First-principles data

Crystal; Symmetry; Method; Atomic volume [Å³/atom]; measured
triclinic C14H18N2OS; P-1; r2SCAN+rVV10; 9; -
cubic NiHf2S4; Fd-3m; r²SCAN; 19; -
triclinic KTiHF6; P1; r²SCAN; 14; -
orthorhombic Mo2Co3Ir3; Amm2; r²SCAN; 13; -
NaTiCl2F2; C2/c; r2SCAN+U; 20; -
tetragonal CaPdBi2; P4/nmm; r2SCAN+rVV10; 26; -
tetragonal YNi9In2; P4/mbm; r²SCAN; 13; -
orthorhombic HgUCl5; Imma; r2SCAN+rVV10; 35; -
monoclinic CaMo3O(PO4)3; P21/m; r2SCAN+U; 13; -
tetragonal Sc3Mg2Ag; P4/mmm; r²SCAN; 22; -
monoclinic AuAlTe; C2/m; r2SCAN+rVV10; 24; -
tetragonal Ti2FeNiPt2Al2; P-4m2; r²SCAN; 14; -
orthorhombic Np3O7F; Cmmm; r2SCAN+U; 15; -
monoclinic RbNaHfS3; C2/c; r2SCAN+rVV10; 27; -
Cu2FeTi3(PO4)6; P1; r2SCAN+U; 12; -
monoclinic dysprosium oxymolybdate; C2/c; r²SCAN; 13; volume 12.88 Å³/atom (diffraction)